compound  space group  method  remark  V/N [Å3/atom]  measured
monoclinic MnLiF$_4$  P2$_1$/c, no. 14  PBEsol  -  11  -
InAlO3  Cmc21  r2SCAN+D3(BJ)  -  12  -
monoclinic Zr$_5$SSe$_9$  Cm, no. 8  r2SCAN+D3(BJ)  -  25  -
Pt7Ag5  C2/m  PBEsol  -  15  -
orthorhombic strontium selenate  Cmcm, no. 63  MACE-MPA-0 (machine-learned potential)  -  17  SrSeO4 (P21/c): volume 14.52 Å³/atom (diffraction)
orthorhombic AuAsTe  Pca2$_1$, no. 29  rVV10  -  27  -
Ni7Cu5  Pmm2  PBEsol  -  11  -
monoclinic scandium pyrogermanate  P2$_1$/c, no. 14  SevenNet-0 (machine-learned potential)  -  13  -
tetragonal AgNiCo$_2$  P4mm, no. 99  MACE-MPA-0 (machine-learned potential)  -  13  -
monoclinic BiAs$_3$Se$_6$  P2$_1$/m, no. 11  PBEsol  -  25  -
orthorhombic PtPdSi$_2$  Pmn2$_1$, no. 31  HISS  -  15  -
hexagonal BiAgYb  P6$_3$mc, no. 186  r²SCAN  -  26  -
WMo3P6As2  Cm  GAM  -  14  -
rhombohedral AlCu$_3$Ag$_4$  R3m, no. 160  SevenNet-0 (machine-learned potential)  -  16  -
ilmenite-type nickel(II) titanate  -  PBEsol  not the ground state  10  volume 10.08 Å³/atom (diffraction)
orthorhombic CdMgCs$_2$SbAs  I2$_1$2$_1$2$_1$, no. 24  PET-OMat-S (machine-learned potential)  -  35  -
monoclinic Ga$_2$AlPAs$_2$  C2/m, no. 12  PBEsol  -  18  -
tetragonal Bi$_4$Y$_5$S  I4/m, no. 87  PBEsol  -  28  -
monoclinic ZnPtSr$_2$  P2$_1$/m, no. 11  r2SCAN+SOC  -  29  -
orthorhombic Pt$_3$Ni$_3$Co$_{10}$  Imm2, no. 44  MACE-MPA-0 (machine-learned potential)  -  12  -
orthorhombic Sn$_3$SiGe  Imma, no. 74  HSE06  -  29  -
trigonal PbMg$_2$F$_6$  P$\bar{3}$1m, no. 162  SevenNet-0+D3(BJ) (machine-learned potential)  -  14  -
orthorhombic IrSr$_2$O$_3$  Immm, no. 71  r2SCAN+D3(BJ)  -  15  -
tetragonal Pt$_4$MoNb$_5$W$_6$  I$\bar{4}$2m, no. 121  PET-OMAD-S (machine-learned potential)  doubtful: it relaxed to a cell whose proportions differ from the given one's by over 8%  16  -
monoclinic Re$_3$S$_3$Se$_2$Te  Cm, no. 8  rev-vdW-DF2  -  20  -
tetragonal Ga$_2$GeS  I$\bar{4}$2d, no. 122  r²SCAN  -  22  -
tetragonal Al$_5$Ni$_2$Nb  I4/mmm, no. 139  r²SCAN  -  14  -
La2AsSe  C2/c  PET-OMAD-S (machine-learned potential)  -  28  -
zircon-type yttrium orthovanadate  -  PBEsol  -  13  volume 13.28 Å³/atom (diffraction)
tetragonal WSi  P4/nmm, no. 129  r²SCAN  -  14  -
triclinic AlInSe$_2$  P$\bar{1}$, no. 2  PET-MAD-S 1.6 (machine-learned potential)  -  28  -
tetragonal LaOBiS$_2$  -  rev-vdW-DF2  -  23  -